DFT-PBEsol run on Li3LaBi2, (10-10) film, about 12 Å thick finished: unit-cell edge length a = 4.698 angstrom, lattice parameter b = 7.469 angstrom, ⟨dNN⟩ = 2.856 angstrom, height difference Δz between the highest and lowest atoms = 11.02 angstrom
DFT-PBEsol run on rhombohedral Al5Ag2 (space group R-3m) finished: unit-cell edge length a = 2.872 angstrom, cell length c = 47.77 angstrom
DFT-PBE run on VMoAs2 (space group P-3m1) finished: unit-cell edge length a = 3.300 angstrom, cell length c = 6.685 angstrom, ρ = 7.814 g/cm3, ⟨dNN⟩ = 2.517 angstrom, shortest interatomic distance = 2.499 angstrom
DFT-PBEsol run on SnSi2Ge3 (space group P2), Al substituting for Si (site 1 of 3), 1 in 8 finished: unit-cell edge length a = 5.713 angstrom, lattice parameter b = 5.729 angstrom, cell length c = 9.162 angstrom, average bond length at the dopant site (4 nearest neighbors) = 2.485 angstrom, volume change per atom = 0.895 %
DFT-PBEsol run on trigonal Nb3Ba2KO9 (space group P-3m1) finished: unit-cell edge length a = 5.718 angstrom, cell length c = 7.008 angstrom
DFT-PBE run on SnTiSSe3, freestanding sheet finished: unit-cell edge length a = 3.611 angstrom, lattice parameter b = 6.618 angstrom, height difference Δz between the highest and lowest atoms = 3.141 angstrom
DFT-r2SCAN run on orthorhombic Nb3TaO8 (space group Cmmm) finished: unit-cell edge length a = 6.871 angstrom, lattice parameter b = 6.974 angstrom, cell length c = 5.920 angstrom
DFT-PBEsol run on monoclinic WZnO4 (space group P2/c), Bi on the Zn site (Bi_Zn), 1 in 4 finished: unit-cell edge length a = 4.804 angstrom, lattice parameter b = 5.767 angstrom, cell length c = 5.064 angstrom, average bond length at the dopant site (6 nearest neighbors) = 2.289 angstrom, volume change per atom = 6.530 %
DFT-PBEsol run on rhombohedral AlIn4P3As2 (space group R3m), C on the P site (C_P) (next to 3 Al and 1 In), 11.1% C finished: unit-cell edge length a = 4.081 angstrom, cell length c = 51.01 angstrom, average bond length at the dopant site (4 nearest neighbors) = 2.112 angstrom, volume change per atom = -3.447 %
DFT-PBEsol run on wurtzite ZnO finished: unit-cell edge length a = 3.230 angstrom, cell length c = 5.214 angstrom, ρ = 5.737 g/cm3, ⟨dNN⟩ = 1.969 angstrom, shortest interatomic distance = 1.969 angstrom [lab value: a = 3.25 Å (wurtzite, bulk), density 5.68 g/cm³ (hexagonal (6mm), single crystal)]
DFT-PBE run on monoclinic Al5PAs4 (space group Cm), Sn on the Al site (Sn_Al) (site 1 of 5), 1 in 15 finished: unit-cell edge length a = 7.010 angstrom, lattice parameter b = 4.051 angstrom, cell length c = 16.69 angstrom, average bond length at the dopant site (4 nearest neighbors) = 2.696 angstrom, volume change per atom = 2.160 %
DFT-PBE run on orthorhombic Au2O3 (space group Fdd2) (remark: doubtful) finished: unit-cell edge length a = 10.59 angstrom, lattice parameter b = 12.97 angstrom [lab value: a = 10.52, b = 12.827, c = 3.838 Å (diffraction, on the paper's own axes)]
PBE+D3(BJ) run on orthorhombic WNbS2Se2 (space group Pmm2), Cl on the Se site (Cl_Se) (next to 1 Nb and 2 W), 12.5% Cl finished: unit-cell edge length a = 3.273 angstrom, lattice parameter b = 12.28 angstrom, cell length c = 5.671 angstrom, average bond length at the dopant site (3 nearest neighbors) = 2.491 angstrom, volume change per atom = -0.839 %
DFT-PBE run on tetragonal NbO2 (space group I4_1/a) finished: unit-cell edge length a = 9.714 angstrom, cell length c = 6.041 angstrom, ρ = 5.821 g/cm3, ⟨dNN⟩ = 1.958 angstrom, shortest interatomic distance = 1.932 angstrom [lab value: NbO2 (tetragonal, I41/a): density 5.9 g/cm³ (theoretical density)]
DFT-PBE run on vacancy-ordered double perovskite HfRb2Cl6 (space group Fm-3m) finished: unit-cell edge length a = 10.45 angstrom, ρ = 3.271 g/cm3, ⟨dNN⟩ = 2.742 angstrom, average distance from Rb to its 12 nearest neighbors = 3.698 angstrom
PBE+D3(BJ) run on hexagonal ReSnS4 (space group P-6m2), Sb on the S site (Sb_S) (next to 3 Re), 1 in 16 finished: unit-cell edge length a = 3.423 angstrom, cell length c = 11.69 angstrom, average bond length at the dopant site (3 nearest neighbors) = 2.790 angstrom, volume change per atom = 0.723 %